Sc₃Si₄Zn₂ (C2/m) / GGA-PBEsol / volume per atom 16.3 Å³ per atom
GeO₄Ti (P4̄2₁m) / r²SCAN / volume per atom 9.9 Å³ per atom
Ag2HgSnSe4 (Pmn21), +2% uniaxial strain along [001] / GGA-PBEsol / volume per atom 27.5 Å³ per atom [experiment: unstrained Ag2HgSnSe4 (Pmn21): volume = 27.13 Å³/atom (diffraction)]
Ag₂CdSiTe₄ (I4̄) / GGA-PBEsol / volume per atom 30.6 Å³ per atom